{"compound": "NbCu", "space_group": "P63/mmc", "method": "PW91", "volume [Å³/atom]": 17}
{"compound": "Ga2BAs2Sb", "space_group": "I-4m2", "method": "r²SCAN", "computed smallest direct gap [eV]": 0.366}
{"compound": "LaScInN3", "space_group": "I4mm", "method": "GGA-PBEsol", "density [g/cm³]": 6.649, "mean distance to the nearest neighbour [Å]": 2.208, "lattice constant a [Å]": 3.335, "lattice constant c [Å]": 15.30, "mean distance from the La site to its 6 nearest neighbours [Å]": 2.490}
{"compound": "ZB gallium arsenide", "system": "+1.5% shear strain between [110] and [001]", "method": "GGA-PBEsol", "mean electron effective mass [m_e]": 0.02, "measured": "unstrained GaAs (F-43m): electron mass = 0.0665 m_e (Gamma valley)"}
{"compound": "rock-salt BaO", "space_group": "Fm-3m", "method": "GW (G₀W₀@PBEsol)", "computed smallest direct gap [eV]": 3.220, "measured": "smallest direct gap = 3.98 eV (NaCl type, single crystal, 2 K, direct gap at X point)"}
{"compound": "B3 aluminum phosphide", "system": "+2.4% uniaxial strain along [001], other dimensions held", "method": "LDA", "mean electron effective mass [m_e]": 0.32}
{"compound": "rock-salt LaSb", "space_group": "Fm-3m", "method": "SCAN", "remark": "doubtful", "density of states within about 0.2 eV of the Fermi level [states/eV per atom]": 0.091}
{"compound": "VNbCB", "space_group": "P3m1", "method": "GGA-PBEsol", "remark": "without LO-TO splitting", "highest zone-center phonon frequency [cm-1]": 675}
{"compound": "ordered Cd0.5Zn0.5S", "space_group": "P-4m2", "system": "on the lattice of CdZnSe2", "method": "LDA", "computed band gap [eV]": 1.0}
{"compound": "antifluorite sodium selenide", "space_group": "Fm-3m", "method": "GGA-PBEsol", "lowest optical phonon at the zone centre (negative if imaginary) [cm⁻¹]": 158.9, "mean lattice thermal conductivity at 300 K [W/(m K)]": 4.269, "mean lattice thermal conductivity at 300 K with a single isotope of each element [W/(m K)]": 4.315}
{"compound": "galena (PbS)", "space_group": "Fm-3m", "system": "at 1 GPa", "method": "GW (G₀W₀@PBEsol)", "computed band gap [eV]": 0.5, "measured": "PbS (Fm-3m) at ambient pressure: band gap = 0.4 eV (bulk)"}
{"compound": "cesium hexachlorogermanate", "space_group": "Fm-3m", "method": "PET-MAD-S 1.6 (machine-learned potential)", "formation energy [eV/atom]": -1.7, "measured": "formation enthalpy = -1451 kJ/mol (single crystal, 298 K)"}
{"compound": "NaNCO", "space_group": "R3m", "system": "-1.5% biaxial strain in the (0001) plane", "method": "r²SCAN", "strain normal to the (0001) plane [%]": 0.695}
{"compound": "ZnO", "space_group": "F-43m", "system": "-3% uniaxial strain along [111]", "method": "MACE-MPA-0+D3(BJ) (machine-learned potential)", "volume [Å³/atom]": 12, "measured": "unstrained ZnO (P63mc): volume = 11.90 Å³/atom (298 K, diffraction)"}
{"compound": "Pb2Si", "space_group": "Fm-3m", "method": "GGA-PBEsol", "volume [Å³/atom]": 28}
{"compound": "zinc-blende ZnS", "space_group": "F-43m", "system": "-3% biaxial strain in the (001) plane", "method": "WC", "mean electron effective mass [m_e]": 0.17, "measured": "unstrained ZnS (zincblende, F-43m): electron mass = 0.34 m_e (average mass at zone centre)"}
{"compound": "zinc-blende GaSb", "space_group": "F-43m", "system": "+2.25% uniaxial strain along [111]", "method": "PBE0", "computed smallest direct gap [eV]": 1.338, "measured": "unstrained GaSb (ZnS type, F-43m): band gap = 0.7 eV (298 K)"}
{"compound": "calcium tungstate", "space_group": "I41/amd", "method": "GGA-PBEsol", "remark": "doubtful", "hole mass (harmonic mean over directions) [m_e]": 6.332}
{"compound": "delta′-niobium nitride", "space_group": "P63/mmc", "system": "+2.4% biaxial strain in the (0001) plane, other dimensions held", "method": "GGA-PBEsol", "mean distance to the nearest neighbour [Å]": 2.226, "shortest distance from N to its first shell of neighbours [Å]": 2.226, "longest distance from N to its first shell of neighbours [Å]": 2.226}
{"compound": "rock-salt ZrC", "space_group": "Fm-3m", "method": "r²SCAN", "density of states within about 0.2 eV of the Fermi level [states/eV per atom]": 0.133, "Drude plasma energy (mean over directions) [eV]": 3.222, "resistivity times mean free path, ρλ (mean over directions) [10⁻¹⁶ Ω m²]": 32.20}
{"compound": "HfTaC", "space_group": "R3m", "method": "r²SCAN", "density of states within about 0.2 eV of the Fermi level [states/eV per atom]": 0.585, "mean Fermi velocity [10⁵ m/s]": 4.360}
{"compound": "CaZn2O3", "space_group": "I4/mmm", "method": "SevenNet-0 (machine-learned potential)", "remark": "without LO-TO splitting", "highest zone-center phonon frequency [cm-1]": 523}
{"compound": "CsO3Br", "space_group": "R3m", "method": "LAK", "computed band gap [eV]": 4.6}
{"compound": "4H-germanium", "system": "started as P63/mmc", "method": "Tersoff (force field)", "volume [Å³/atom]": 23, "measured": "Ge (Fd-3m): volume = 22.63 Å³/atom (298 K, diffraction)"}